Within r2SCAN, PbTa2O6 in C2/m, No. 12 (remark: doubtful: two programs disagree under PBEsol) is found to have a calculated band gap of 3.4 eV.

MgCN2 in P63/mmc, No. 194 (+2.25% shear strain between [1-100] and [11-20]) was studied in MGGAC, where its calculated band gap equals 4.5 eV.

BaGeAs2O8 in C2/m, No. 12 (-1% biaxial strain in the (001) plane) was studied in HSE06, where its calculated band gap equals 5.2 eV.

Within r2SCAN+SOC, Y3Mg2In in P4/mmm, No. 123 is found to have a calculated band gap of 0.0 eV.

Within r2SCAN+D3(BJ), CaAu2O4 in I41/a, No. 88 is found to have a calculated band gap of 2.1 eV.

As measured, MnPt (P4/mmm) has a band gap of 0 eV (metallic, no gap). Within PBEsol, MnPt in Pmma, No. 51 is found to have a calculated band gap of 0.0 eV.

Within DD-RSH-CAM, InAl2N3 in P3m1, No. 156 (+1.5% uniaxial strain along [0001]) is found to have a calculated band gap of 2.5 eV.

Within evGW0@r2SCAN, Cu2CdSiSTe2Se in Cm, No. 8 (+2.4% shear strain between [100] and [010]) is found to have a calculated band gap of 1.0 eV.